Calculated properties

ReW2O9 (P-3m1) | MACE-MPA-0 (machine-learned potential) | volume 14.1 Å³ per atom
monoclinic Cd₄Zn₄S₄Se₃Te (Pm, #6) | PET-OMAD-S (machine-learned potential) | volume 24.1 Å³ per atom
rock-salt zirconium mononitride | PBEsol | volume 11.8 Å³ per atom; vs measured: volume = 11.99 Å³/atom (diffraction)
monoclinic Bi₂Se₃ (bismuth(III) selenide) (C2/m, #12) | vdW-DF-C09 | volume 28.9 Å³ per atom; vs measured: Bi2Se3 (R-3m): volume = 28.38 Å³/atom (diffraction)
AuCu3-type In₃Y | PBE | volume 25.2 Å³ per atom; vs measured: volume = 24.33 Å³/atom (diffraction)
rhombohedral SnTiZn₂O₆ (R3, #146) | rigid-ion Morse (force field) | volume 10.6 Å³ per atom
monoclinic TiHfZn₂Cu₄Se₈ (C2, #5) | PET-MAD-S 1.6 (machine-learned potential) | volume 22.4 Å³ per atom
orthorhombic ordered Ga₀.₇₅Al₀.₂₅N (Pmc2₁, #26) | LDA | volume 10.9 Å³ per atom
MnP-type palladium monosilicide (Pnma, #62) | PET-OMAD-S (machine-learned potential) | volume 14.5 Å³ per atom; vs measured: volume = 14.65 Å³/atom (diffraction)
CoRuNi3Si10 (Imm2) | PBEsol | volume 13.2 Å³ per atom
monoclinic RbH₂PO₄ (RDP) (P2₁/m, #11) | MACE-MPA-0 (machine-learned potential) | volume 14.2 Å³ per atom; vs measured: volume = 13.58 Å³/atom (diffraction)
hexagonal FeScLa₂O₆ (P6̄m2, #187) | PBE (remark: not the ground state) | volume 14.8 Å³ per atom
orthorhombic Cu₂SrO₃ (Pmmn, #59) | SevenNet-l3i5 (machine-learned potential) | volume 13.6 Å³ per atom
orthorhombic Ni₂CoSi₆ (Immm, #71) | PBEsol | volume 12.7 Å³ per atom
trigonal ordered Mg₀.₂₅Hg₀.₇₅O (P3m1, #156) | PBEsol | volume 15.8 Å³ per atom
monoclinic PdTiSi₂ (P2₁/m, #11) | PBEsol | volume 14.7 Å³ per atom
reidite (zirconium orthosilicate) (I4₁/a, #88) | MACE-MPA-0 (machine-learned potential) | volume 10.3 Å³ per atom; vs measured: volume = 10.09 Å³/atom (diffraction)
hexagonal Mg₄AsCl₅ (P6̄2m, #189) | PBEsol | volume 24.9 Å³ per atom
orthorhombic Ca₂Sr₂SiGe (Pmn2₁, #31) | PBEsol | volume 29.6 Å³ per atom
SrAl4 (I4/mmm) | PBEsol | volume 21.8 Å³ per atom
Sn2GeSi3N8 (Pm) | r2SCAN | volume 12.6 Å³ per atom
Cd3S2Te (P-3m1) | PBE | volume 23.3 Å³ per atom
monoclinic BiSb₃STe₅ (Cm, #8) | PBE+D3(BJ) | volume 30.5 Å³ per atom
monoclinic SnCN₂H₅IBr₂ (Pm, #6) | PBEsol+D3 | volume 17.6 Å³ per atom